First-principles data

In experiments on ZnCr2Se4 (Fd-3m), the ordered moment is 3.04 μB (for Cr, at 1.5 K, by neutron diffraction, on a powder). At the PBE level, cubic ZnCr2Se4 (Fd-3m) (under uniaxial strain of -1.6% in the [111] direction) shows a largest atomic spin magnetic moment of 2.840 μB, an elastic strain energy of 1.782 meV atom⁻¹ and a uniaxial stress (tension positive) of -1.589 GPa.

According to LDA, orthorhombic Cr2OSI2 (Pmm2) has a largest atomic spin magnetic moment of 3.234 μB.

At the PBE+U level, orthorhombic Rb3Co2O4 (Cmcm) shows a largest atomic spin magnetic moment of 1.720 μB.

According to HSE06, V2SSe3 (P3m1) has a largest atomic spin magnetic moment of 1.238 μB.

Experiment gives NiAs2O6 (P-31m) an ordered moment of 2.11 μB (for Ni). At the RPBE level, trigonal NiAs2O6 (P-31m) shows a largest atomic spin magnetic moment of 1.638 μB.

According to r²SCAN, tetragonal K2Y2V3O10 (I4/mmm) has a largest atomic spin magnetic moment of 1.000 μB.

According to PBE, orthorhombic Fe2Rh2In2Pb3 (Fmmm) has a largest atomic spin magnetic moment of 2.540 μB.

Measurements on LiFePO4 (Pnma) find an ordered moment of 4.09 μB (for Fe). According to PBE, rhombohedral LiFePO4 (R-3) (remark: not the ground state) has a largest atomic spin magnetic moment of 3.500 μB.

At the r²SCAN level, orthorhombic NaBa2Mn3O6 (Fmmm) shows a largest atomic spin magnetic moment of 3.250 μB.

At the PBE+U level, Mg2Co2OF6 (Fd-3m) shows a largest atomic spin magnetic moment of 2.770 μB.

At the PBE+U level, cubic Rb2KFeF6 shows a largest atomic spin magnetic moment of 4.420 μB.

At the PBEsol+U level, tetragonal KCoO2 (I-4) ((001) in-plane biaxial strain of -0.75%) shows a largest atomic spin magnetic moment of 2.799 μB.

At the HSE06 level, a nanosheet of NiO (remark: doubtful: the run may have ended in a false, metastable or unconverged electronic or spin state) shows a largest atomic spin magnetic moment of 1.221 μB.

At the r²SCAN level, orthorhombic Mn2Sb2Ga2O9 (Pbam) shows a largest atomic spin magnetic moment of 3.700 μB.

At the HSE03 level, tetragonal VO2 (I4/m) (at 15 GPa) shows a largest atomic spin magnetic moment of 0.769 μB.

According to r²SCAN, rhombohedral BiMn2InO6 (R3) has a largest atomic spin magnetic moment of 4.077 μB.